DFT-r2SCAN gives Sc₄Nb₄SnGe₃ (#107) a density of 6.252 g/cm³, a mean distance to the nearest neighbour of 2.816 Å, a lattice constant a of 5.604 Å, a lattice constant c of 15.02 Å, a mean distance from Ge to its 9 nearest neighbours of 2.837 Å and a mean distance from Sn to its 9 nearest neighbours of 2.882 Å.
MS2 gives Cs₂Na₂Mg₄AsP₃ (#107) (remark: doubtful: it includes the strain energy of another functional's geometry) an energy of mixing from CsNaMg2P2 and CsNaMg2As2 in the P4mm structure of -4.226 meV/atom.
DFT-PBEsol predicts that BaScMg (#74) has a volume of 32.8 Å³ per atom.
DFT-HSE06 predicts that HfSi₃C₄ (#115) has a calculated smallest direct gap of 1.748 eV.
DFT-HSE06 predicts that Ba₂Zn₃ (#12) has a calculated band gap of 0.00 eV.
DFT-HSE06 predicts that TaZn₂Al (#123) has a bulk modulus of 137 GPa.
PET-OMAD-S (machine-learned potential) predicts that B₃P₂Sb (#156) has an energy of formation of -0.05 eV per atom.
EAM (force field) predicts that AgTaWMo (Cmm2) has a shear modulus (Hill average) of 75.38 GPa, a Young's modulus (Hill average) of 199.6 GPa, a Poisson's ratio (Hill average) of 0.324, a longitudinal speed of sound in a polycrystal of 4.557 km/s, a transverse speed of sound in a polycrystal of 2.325 km/s and an elastic Debye temperature of 302.1 K.
DFT-r2SCAN predicts that BaSrPdAg (#38) ((001) plane strained biaxially by +1%) has a volume of 31.6 Å³ per atom.
DFT-HSE06 predicts that SnPb₅Si₂ (#82) has an energy of formation of 0.33 eV per atom.
DFT-PBEsol predicts that La2InSi (P4/mmm) (remark: without LO-TO splitting) has a top optical phonon of 236 cm⁻¹.
r2SCAN+rVV10 predicts that SiP (#160) has a volume of 20.6 Å³ per atom. In the lab, SiP (Cmc21) shows a volume of 20.64 Å³/atom (293 K, diffraction).
optB86b-vdW gives W₅Mo₃ (#123) a density of states within about 0.2 eV of the Fermi level of 0.485 states/eV per atom.
HSE12 predicts that ZrCo₂P₂ (#139) has a volume of 12.5 Å³ per atom.
DFT-PBEsol gives Al₃Ga₂As₅ (#160) (remark: without LO-TO splitting) a top optical phonon of 378 cm⁻¹.
DFT-HSE06 gives TaNi2 (P6/mmm) (on the lattice of MoNi2) a net moment of 0.18 μB per atom.
r2SCANh gives CaLaNS (#160) a calculated smallest direct gap of 2.947 eV.
DFT-HSE06 predicts that NaIn₂I₃ (#71) has a calculated band gap of 2.15 eV.
optB88-vdW gives HfZrRu₂Sb₂ (#115) (uniaxial strain ∥ [110]: +2.4%) a density of states within about 0.2 eV of the Fermi level of 1.369 states/eV per atom, an energy relative to the unstrained cell of 5.843 meV/atom and a uniaxial stress, positive in tension of 3.188 GPa.
DFT-HSE06 gives Cd4ZnS5 (I-4m2) a calculated band gap of 2.23 eV.
PET-MAD-S 1.6 (machine-learned potential) predicts that Ca2AsCl (P4/mmm) has an energy of formation of -1.90 eV per atom.
DFT (LDA) predicts that Zn2GeO4 (Cmc21) (remark: doubtful: it includes the strain energy of another functional's geometry) has an energy of formation of -1.78 eV per atom.
PET-MAD-S 1.6 (machine-learned potential) predicts that ScCuSi (#194) ((0001) plane strained biaxially by +0.8%) has an energy relative to the unstrained cell of 1.348 meV/atom and a mean in-plane stress, positive in tension of 1.698 GPa.
r2SCAN+rVV10 predicts that CaLuLiS₃ (#12) has an energy of formation of -2.26 eV per atom.
vdW-DF2 gives NaSrZnBi (#216) a mean electron mass of 0.19 electron masses.
DFT-HSE06 predicts that In₃AlSb₂Te₆ (#12) has an energy of mixing from InSbTe2 and InAlTe2 in the R-3m structure of 10.06 meV/atom.
DFT-PBEsol predicts that Sc₄PAs₃ (#65) (uniaxial strain ∥ [010]: -1.5%) has a volume of 19.1 Å³ per atom.
DFT-PBEsol predicts that Sc₂MoGa₃ (#166) has a density of states within about 0.4 eV of the Fermi level of 0.688 states/eV per atom, a shear modulus (Hill average) of 66.76 GPa, a Young's modulus (Hill average) of 168.3 GPa, an elastic constant C11 of 182.7 GPa, an elastic constant C12 of 67.63 GPa and an elastic constant C13 of 80.40 GPa.
HSE06+D3(BJ) gives H4SnP2F2 (C2/m) a calculated smallest direct gap of 2.380 eV.
DFT-HSE06 gives Ga₂SbTeSe₃ (#8) (remark: doubtful: the cell and its end members may not have kept one structure) an energy of mixing from Ga2SbSe4 and Ga2SbTe4 in the I4/m structure of -2.214 meV/atom.
revTPSS gives VRuIr2O8 (Immm) (remark: doubtful: it includes the strain energy of another functional's geometry) an energy of formation of -1.15 eV per atom.
MS2 predicts that ZrPd2Cd (Fm-3m) (on the lattice of ZrPd2In) has a density of states within about 0.2 eV of the Fermi level of 0.619 states/eV per atom and a mean Fermi velocity of 5.171 10⁵ m/s.